First-principles data

compound, space group, method, volume [Å³ per atom], observed
rhombohedral Tl₂HgBe₂F₈, R3̄m, r²SCAN+rVV10, 13.8, -
tetragonal lutetium oxide hydroxide, P4̄2₁m, r²SCAN+D4, 9.8, -
cubic ScRh₂Be, Fm3̄m, DFT-r2SCAN, 13.7, -
tetragonal Cs₂Sr₂BiAs, P4mm, r²SCAN+rVV10, 44.7, -
β-manganese gallium sulfide, -, DFT-r2SCAN, 22.1, MnGa2S4 (C2/c): volume 20.77 Å³/atom (diffraction)
cubic sodium ferrite, Fd3̄m, r²SCAN+U, 10.4, NaFeO2 (Pna21): volume 13.60 Å³/atom (diffraction)
triclinic Co₃F₈, P1̄, r²SCAN+U, 12.4, -
monoclinic Ag₂Ta₄O₁₁, Cm, DFT-r2SCAN, 13.0, -
hexagonal UNi₂, P6/mmm, DFT-r2SCAN, 14.7, UNi2 (P63/mmc): volume 14.69 Å³/atom (diffraction)
hexagonal Cs₆KO₂Br, P6̄m2, DFT-r2SCAN, 50.3, -
tetragonal TiCu₂, I4/mmm, DFT-r2SCAN, 13.2, -
Sm3CuSiS7, P63, r²SCANh, 20.9, -